[r²SCAN] RuTiScO₆ [P3̄1c, No. 163]: dE_g/dP = -3.9 meV/GPa, calculated dE_g/d ln V = 0.70 eV, calculated logarithmic volume derivative of the minimum direct bandgap = 0.66 eV, logarithmic volume derivative of the magnetic moment = 0.13, B = 181 GPa
[r²SCAN] In₃P₂O₈ [I4̄3d, No. 220]: dE_g/dP = 22.9 meV/GPa, calculated dE_g/d ln V = -1.87 eV, calculated logarithmic volume derivative of the minimum direct bandgap = -1.87 eV, B = 81.5 GPa
[r2SCAN+U] FeCrO4F [C2/c]: dE_g/dP = 13.0 meV/GPa, calculated dE_g/d ln V = -0.38 eV, calculated logarithmic volume derivative of the minimum direct bandgap = -1.45 eV, logarithmic volume derivative of the magnetic moment = 0.05, B = 29.5 GPa
[r²SCAN] perovskite PdRbF₃: dE_g/dP = -11.3 meV/GPa, calculated dE_g/d ln V = 0.85 eV, calculated logarithmic volume derivative of the minimum direct bandgap = -1.23 eV, logarithmic volume derivative of the magnetic moment = 0.40, B = 75.1 GPa
[r²SCAN] GdK₃Si₂O₇ [P6₃/mcm, No. 193]: dE_g/dP = 26.0 meV/GPa, calculated dE_g/d ln V = -2.41 eV, calculated logarithmic volume derivative of the minimum direct bandgap = -2.32 eV, logarithmic volume derivative of the magnetic moment = 0.02, B = 92.6 GPa
[r2SCAN+U] MnCoO₄ [C2/c, No. 15]: dE_g/dP = -18.4 meV/GPa, calculated dE_g/d ln V = 2.09 eV, calculated logarithmic volume derivative of the minimum direct bandgap = 1.79 eV, logarithmic volume derivative of the magnetic moment = 0.70, B = 114 GPa
[r2SCAN+rVV10] NaBrO2·3H2O [P-1]: dE_g/dP = -1.7 meV/GPa, calculated dE_g/d ln V = 0.03 eV, calculated logarithmic volume derivative of the minimum direct bandgap = -0.15 eV, B = 20.1 GPa
[r²SCAN] orthorhombic copper(II) tantalate: dE_g/dP = 0.2 meV/GPa, calculated dE_g/d ln V = -0.05 eV, logarithmic volume derivative of the magnetic moment = 0.13, B = 195 GPa
[r2SCAN+rVV10] C15H22O3 [P1]: dE_g/dP = -121 meV/GPa, calculated dE_g/d ln V = 1.42 eV, calculated logarithmic volume derivative of the minimum direct bandgap = 1.49 eV, B = 11.7 GPa
[r2SCAN+rVV10] dibasic lead sulfate [Cmcm, No. 63]: dE_g/dP = -77.7 meV/GPa, calculated dE_g/d ln V = 2.71 eV, calculated logarithmic volume derivative of the minimum direct bandgap = 1.84 eV, B = 34.9 GPa
[r²SCAN] Ru₃LaBa₄O₁₂ [C2/m, No. 12]: dE_g/dP = -1.1 meV/GPa, calculated dE_g/d ln V = 0.12 eV, calculated logarithmic volume derivative of the minimum direct bandgap = 0.25 eV, logarithmic volume derivative of the magnetic moment = 0.63, B = 109 GPa
[r2SCAN+U] CrNiO₃ [P1̄, No. 2]: dE_g/dP = -7.7 meV/GPa, calculated dE_g/d ln V = 1.57 eV, calculated logarithmic volume derivative of the minimum direct bandgap = 1.94 eV, logarithmic volume derivative of the magnetic moment = 0.30, B = 203 GPa
[r2SCAN+U] CoTiP₂O₈ [P1̄, No. 2]: dE_g/dP = -13.8 meV/GPa, calculated dE_g/d ln V = 0.82 eV, calculated logarithmic volume derivative of the minimum direct bandgap = 0.79 eV, logarithmic volume derivative of the magnetic moment = -0.01, B = 59.3 GPa
[r²SCAN] Al₂Ag₅F₁₂ [C2/m, No. 12]: dE_g/dP = 2.6 meV/GPa, calculated dE_g/d ln V = -0.14 eV, calculated logarithmic volume derivative of the minimum direct bandgap = -0.31 eV, logarithmic volume derivative of the magnetic moment = 0.33, B = 55.1 GPa
[r2SCAN+rVV10] In₃SbTe₆ [P2₁/m, No. 11]: dE_g/dP = -64.9 meV/GPa, calculated dE_g/d ln V = 1.44 eV, calculated logarithmic volume derivative of the minimum direct bandgap = 0.39 eV, B = 22.2 GPa
[r²SCAN] Bi₂TmO₄Br [P4/mmm, No. 123] (remark: 4f levels left out): dE_g/dP = -35.2 meV/GPa, calculated dE_g/d ln V = 2.42 eV, calculated logarithmic volume derivative of the minimum direct bandgap = 1.57 eV, B = 68.7 GPa
[r2SCAN+U] Fe₄TmBaO₇ [P2₁, No. 4] (remark: 4f levels left out; 4f moments left out): dE_g/dP = -15.5 meV/GPa, calculated dE_g/d ln V = 1.85 eV, calculated logarithmic volume derivative of the minimum direct bandgap = 1.25 eV, logarithmic volume derivative of the magnetic moment = 0.11, B = 119 GPa
[r²SCAN] RbGa₃Se₂O₆F₆ [P6₃mc, No. 186]: dE_g/dP = -14.9 meV/GPa, calculated dE_g/d ln V = 0.50 eV, calculated logarithmic volume derivative of the minimum direct bandgap = -1.08 eV, B = 33.8 GPa
[r2SCAN+rVV10] Ca3As2 [P-3m1]: dE_g/dP = -177 meV/GPa, calculated dE_g/d ln V = 6.12 eV, B = 34.6 GPa
[r²SCAN] BaAs₂O₆ [C2/c, No. 15]: dE_g/dP = 27.3 meV/GPa, calculated dE_g/d ln V = -1.80 eV, calculated logarithmic volume derivative of the minimum direct bandgap = -1.80 eV, B = 65.8 GPa
[r²SCAN] beta-barium metaphosphate: dE_g/dP = 70.3 meV/GPa, calculated dE_g/d ln V = -3.29 eV, calculated logarithmic volume derivative of the minimum direct bandgap = -3.29 eV, B = 46.8 GPa
[r2SCAN+rVV10] La₂GeI₂ [P3̄m1, No. 164]: dE_g/dP = -73.8 meV/GPa, calculated dE_g/d ln V = 1.67 eV, calculated logarithmic volume derivative of the minimum direct bandgap = 1.49 eV, B = 22.7 GPa
[r2SCAN+rVV10] arsenic trioxide [P2₁, No. 4]: dE_g/dP = -106 meV/GPa, calculated dE_g/d ln V = 1.80 eV, calculated logarithmic volume derivative of the minimum direct bandgap = 1.82 eV, B = 17.0 GPa; vs lab value: As2O3 (P21/c): bulk modulus = 15.4 GPa (fitted together with its high-pressure forms, by compression)
[r²SCAN] yavapaiite-type BaTiP₂O₈: dE_g/dP = 46.6 meV/GPa, calculated dE_g/d ln V = -2.81 eV, calculated logarithmic volume derivative of the minimum direct bandgap = -2.82 eV, B = 60.3 GPa
[r2SCAN+U] iron(III) phosphite [P6₃/m, No. 176]: dE_g/dP = -2.6 meV/GPa, calculated dE_g/d ln V = 0.06 eV, calculated logarithmic volume derivative of the minimum direct bandgap = -0.02 eV, logarithmic volume derivative of the magnetic moment = 0.01, B = 22.4 GPa
[r2SCAN+U] Ca4MnF10 [R-3m]: dE_g/dP = 8.1 meV/GPa, calculated dE_g/d ln V = -0.75 eV, calculated logarithmic volume derivative of the minimum direct bandgap = -0.78 eV, logarithmic volume derivative of the magnetic moment = 0.03, B = 93.5 GPa
[r²SCAN] Y₂P₄O₁₃ [C222₁, No. 20]: dE_g/dP = 54.3 meV/GPa, calculated dE_g/d ln V = -4.10 eV, calculated logarithmic volume derivative of the minimum direct bandgap = -4.10 eV, B = 75.5 GPa
[r²SCAN] ZnNa₂Ge₂S₆ [Cc, No. 9]: dE_g/dP = -8.3 meV/GPa, calculated dE_g/d ln V = 0.20 eV, B = 23.4 GPa
[r2SCAN+rVV10] C₁₈H₃₂N₄O₄ [P1̄, No. 2]: dE_g/dP = -40.4 meV/GPa, calculated dE_g/d ln V = 0.42 eV, calculated logarithmic volume derivative of the minimum direct bandgap = 0.36 eV, B = 10.4 GPa
[r²SCAN] CaFe2O4-type Er₂BaO₄ (remark: 4f levels left out): dE_g/dP = 3.3 meV/GPa, calculated dE_g/d ln V = -0.44 eV, calculated logarithmic volume derivative of the minimum direct bandgap = -0.44 eV, B = 132 GPa
[r²SCAN] GaCa₂SbO₆ [P2₁/c, No. 14]: dE_g/dP = 60.1 meV/GPa, calculated dE_g/d ln V = -10.5 eV, calculated logarithmic volume derivative of the minimum direct bandgap = -11.0 eV, B = 175 GPa
[r2SCAN+rVV10] BiLiO₂ [P4/nmm, No. 129]: dE_g/dP = -23.5 meV/GPa, calculated dE_g/d ln V = 1.43 eV, calculated logarithmic volume derivative of the minimum direct bandgap = 1.29 eV, B = 61.0 GPa